Simulation summary

| Compound | Symmetry | Case | experiment | Theory | Result |
|---|---|---|---|---|---|
| rock salt KF | - | external pressure of 10 GPa | KF (NaCl structure, Fm-3m) at ambient pressure: Poisson's ratio 0.275 (polycrystal, 298 K, Voigt-Reuss-Hill average of single-crystal constants, from single-crystal elastic constants) | DFT-PBE | Poisson's ratio (Hill) 0.362 |
| rock-salt TiC | Fm-3m | - | Poisson's ratio 0.19, longitudinal speed of sound 10.12 km/s (ceramic, ultrasonic pulse-echo), transverse speed of sound 6.1 km/s (ceramic, 96% dense, pulse-echo ultrasonic), Debye temperature 940 K (from elastic constants) | DFT-PBEsol | Poisson's ratio (Hill) 0.217; vL (polycrystal) 10.16 km s⁻¹; isotropic aggregate VS 6.108 km s⁻¹; Debye temperature from elastic wave velocities 937.0 K |
| Sr | Im-3m | - | Sr (fcc, Fm-3m): Poisson's ratio 0.28 (polycrystal, derived from measured elastic moduli) | PET-OMAD-S (machine-learned potential) | Poisson's ratio (Hill) 0.218 |
| antifluorite Li2Se | Fm-3m | - | - | DFT-PBE | Poisson's ratio (Hill) 0.190; vL (polycrystal) 4.923 km s⁻¹; isotropic aggregate VS 3.046 km s⁻¹; Debye temperature from elastic wave velocities 381.1 K |
| BeTe | F-43m | +2% uniaxial strain along [111] | - | DFT-PBEsol | Poisson's ratio (Hill) 0.215; vL (polycrystal) 4.694 km s⁻¹; isotropic aggregate VS 2.827 km s⁻¹; Debye temperature from elastic wave velocities 330.5 K |
| rock salt RbF | - | - | Poisson's ratio 0.299 (NaCl structure, polycrystal, 298 K, Voigt-Reuss-Hill average of single-crystal constants, from single-crystal elastic constants), longitudinal speed of sound 3.416 km/s (rock salt, 295 K, Hill average of single-crystal constants, ultrasonic pulse), transverse speed of sound 1.828 km/s (rock salt, 295 K, Hill average of single-crystal constants, ultrasonic pulse), Debye temperature 228 K | DFT-PBEsol | Poisson's ratio (Hill) 0.287; vL (polycrystal) 3.536 km s⁻¹; isotropic aggregate VS 1.931 km s⁻¹; Debye temperature from elastic wave velocities 228.6 K |
| L12 ScAl3 | Pm-3m | - | Poisson's ratio 0.22 (L1_2, 298 K) | DFT-PBE | Poisson's ratio (Hill) 0.182; vL (polycrystal) 7.732 km s⁻¹; isotropic aggregate VS 4.822 km s⁻¹; Debye temperature from elastic wave velocities 611.5 K |
| BN | F-43m | external pressure of 20 GPa | BN (cubic, F-43m) at ambient pressure: Poisson's ratio 0.15; BN (cubic, zinc blende, F-43m) at ambient pressure: Debye temperature 1730 K; BN (zinc blende, F-43m) at ambient pressure: longitudinal speed of sound 16000 m/s, or 16 km/s (orientational average, inelastic X-ray scattering), transverse speed of sound 10780 m/s (average calculated from measured elastic moduli) | DFT-PBE | Poisson's ratio (Hill) 0.142; vL (polycrystal) 16.57 km s⁻¹; isotropic aggregate VS 10.70 km s⁻¹; Debye temperature from elastic wave velocities 1961 K |
| antifluorite K2Se | - | - | - | DFT-PBEsol | Poisson's ratio (Hill) 0.290; vL (polycrystal) 3.530 km s⁻¹; isotropic aggregate VS 1.921 km s⁻¹; Debye temperature from elastic wave velocities 192.5 K |
| cubic ZnTe | - | external pressure of 4 GPa | ZnTe (F-43m): Debye temperature 225 K (from low-temperature elastic constants, on a single crystal); ZnTe (F-43m) at ambient pressure: Poisson's ratio 0.3, longitudinal speed of sound 3.8 km/s (298 K) | DFT-PBEsol | Poisson's ratio (Hill) 0.343; vL (polycrystal) 4.065 km s⁻¹; isotropic aggregate VS 1.987 km s⁻¹; Debye temperature from elastic wave velocities 223.9 K |
| CsCl-type MoTa | - | using the WMo cell parameters | - | DFT-PBE | Poisson's ratio (Hill) 0.342; vL (polycrystal) 5.387 km s⁻¹; isotropic aggregate VS 2.641 km s⁻¹; Debye temperature from elastic wave velocities 350.5 K |
| NbVCN | Pmm2 | - | - | DFT-PBEsol | Poisson's ratio (Hill) 0.260; vL (polycrystal) 8.784 km s⁻¹; isotropic aggregate VS 5.003 km s⁻¹; Debye temperature from elastic wave velocities 772.4 K |